{"formula": "PdMnF4", "sg": "P-42_1m", "xc": "r2SCAN+U", "formation energy from the elements [eV per atom]": -2.19}
{"formula": "delafossite AlCuO2", "sg": "R-3m", "xc": "DD-r2SCANH with spin-orbit coupling", "DD-r2SCANH minimum direct gap minus fundamental gap [eV]": 0.49}
{"formula": "CaCO3", "sg": "P-62c", "xc": "HSE06", "formation energy from the elements [eV per atom]": -2.32, "observed": "CaCO3 (limestone (calcite), R-3c): formation enthalpy -1206.9 kJ/mol, or -2.5017 eV/atom (298.15 K)"}
{"formula": "BaSr3Co4O12", "sg": "Pmm2", "xc": "r2SCAN+U", "ρ_calc [g/cm^3]": 5.61, "energy relative to competing phases [meV/atom]": 18}
{"formula": "Li4Fe6O11", "sg": "P21", "xc": "r2SCAN", "maximum local magnetic moment [μ_B]": 3.55, "saturation magnetisation μ_0M_s [T]": 0.00, "E(lowest non-FM order) − E(FM) [meV per magnetic atom]": -406}
{"formula": "Mo2Te3S", "sg": "P-1", "xc": "r2SCAN+D4", "ρ_calc [g/cm^3]": 6.80, "energy relative to competing phases [meV/atom]": 26, "DOS at the Fermi level [per eV per atom]": 0.23}
{"formula": "Cu7Ag2O8", "sg": "C2/m", "xc": "r2SCAN", "computed energy gap [eV]": 0.00}
{"formula": "CrB", "sg": "Cmcm", "xc": "r2SCAN", "maximum local magnetic moment [μ_B]": 0.73, "saturation magnetisation μ_0M_s [T]": 0.00, "unsigned degree of spin polarisation at E_F [%]": 0.0, "E(lowest non-FM order) − E(FM) [meV per magnetic atom]": -7.7}
{"formula": "MoLa2O6", "sg": "C2", "xc": "HSE06", "computed E_g^dir [eV]": 5.03, "ρ_calc [g/cm^3]": 5.50, "observed": "MoLa2O6 (I-42m): band gap 3.65 eV (powder, absorption edge from reflection spectrum)"}
{"formula": "Na2SiAs2", "sg": "Ibam", "xc": "r2SCAN", "formation energy from the elements [eV per atom]": -0.48}
{"formula": "Os2TaB", "sg": "C2/m", "case": "spin polarization neglected", "xc": "r2SCAN", "mean atomic volume [A^3/atom]": 12.9}
{"formula": "Sr3As4", "sg": "Fdd2", "xc": "r2SCAN+rVV10", "formation energy from the elements [eV per atom]": -1.16}
{"formula": "CoAc7N2", "sg": "P-3m1", "xc": "r2SCAN", "mean atomic volume [A^3/atom]": 32.8}
{"formula": "Al4LaCa", "sg": "F-43m", "xc": "r2SCAN", "shear modulus of elasticity [GPa]": 41, "modulus of elasticity [GPa]": 102}
{"formula": "Rb5AuSn4", "sg": "P-1", "xc": "HSE06", "computed energy gap [eV]": 1.27}
{"formula": "LaHBr2", "sg": "P6_3/mmc", "xc": "r2SCAN+rVV10", "ρ_calc [g/cm^3]": 4.91, "energy relative to competing phases [meV/atom]": -43, "cohesion energy [eV per atom]": 4.22}
{"formula": "MoV2CrO6", "sg": "Pc", "xc": "the learned potential PET-OMATPES, at its own relaxed structure and not DFT's", "MLIP-relaxed volume [A^3/atom]": 10.32, "formation energy from a machine learning potential at its own optimized geometries [eV per atom]": -2.329, "energy relative to competing phases from a machine-learning potential at its own optimized geometries [meV/atom]": 59}
{"formula": "Ti2LaKO6", "sg": "P4/mmm", "xc": "r2SCAN+rVV10", "formation energy from the elements [eV per atom]": -3.42}
{"formula": "L12 LuPt3", "sg": "Pm-3m", "case": "no spin", "xc": "r2SCAN", "shear modulus of elasticity [GPa]": 86, "modulus of elasticity [GPa]": 226}
{"formula": "scheelite VGdO4", "xc": "r2SCAN+U", "maximum local magnetic moment [μ_B]": 6.89, "saturation magnetisation μ_0M_s [T]": 0.00, "E(lowest non-FM order) − E(FM) [meV per magnetic atom]": -1}
{"formula": "Cs4AuSbCl10", "sg": "I4/mmm", "xc": "r2SCAN+rVV10", "ρ_calc [g/cm^3]": 3.59, "energy relative to competing phases [meV/atom]": 39, "cohesion energy [eV per atom]": 3.05}
{"formula": "K3Ag(CN)3", "sg": "P-1", "xc": "r2SCAN", "computed energy gap [eV]": 2.76}
{"formula": "CsAsF6", "sg": "R-3m", "xc": "r2SCAN+rVV10", "ρ_calc [g/cm^3]": 4.00, "energy relative to competing phases [meV/atom]": 7, "cohesion energy [eV per atom]": 3.85}
{"formula": "MnV3O(OH)10·H2O", "sg": "P1", "xc": "r2SCAN+U+rVV10", "computed energy gap [eV]": 1.27}
{"formula": "CrMn2Te3", "sg": "P6_322", "xc": "r2SCAN+rVV10", "maximum local magnetic moment [μ_B]": 4.38, "saturation magnetisation μ_0M_s [T]": 0.33, "unsigned degree of spin polarisation at E_F [%]": 100, "E(lowest non-FM order) − E(FM) [meV per magnetic atom]": -85}
{"formula": "PtLa", "sg": "P6_3/mmc", "xc": "r2SCAN", "magnetic moment per atom [μB per atom]": 0.00}
{"formula": "Al2Ho", "sg": "Fd-3m", "xc": "r2SCAN", "ρ_calc [g/cm^3]": 6.12, "energy relative to competing phases [meV/atom]": -93, "DOS at the Fermi level [per eV per atom]": 0.65, "observed": "density 6.095 g/cm³ (X-ray density)"}
{"formula": "BeCu", "sg": "Pm-3m", "xc": "r2SCAN", "mean atomic volume [A^3/atom]": 9.6, "observed": "volume 9.82 Å³/atom (diffraction)"}
{"formula": "LaPdSi3", "sg": "I4mm", "xc": "r2SCAN+rVV10", "mean atomic volume [A^3/atom]": 18.2}
{"formula": "HfNiF6", "sg": "Fm-3m", "xc": "r2SCAN+U", "formation energy from the elements [eV per atom]": -3.40}
{"formula": "Mg5S3Cl4", "sg": "C2/m", "xc": "HSE06", "computed energy gap [eV]": 4.73}
{"formula": "Ti3CrO6", "sg": "P1", "xc": "r2SCAN+U", "magnetic moment per atom [μB per atom]": 0.00}